First-principles data

SbAs (P2/m, No. 10)
functional: MACE-MPA-0 (machine-learned potential)
average volume per atom: 27.7 Å^3/atom
observed: SbAs (R-3m): volume 25.35 Å³/atom (diffraction)

marcasite-type RuSb$_2$ (Pnnm, No. 58), biaxially strained by +0.75% in the (100) plane
functional: PBE
average volume per atom: 22.6 Å^3/atom
observed: unstrained RuSb2 (Pnnm): volume 21.05 Å³/atom (diffraction)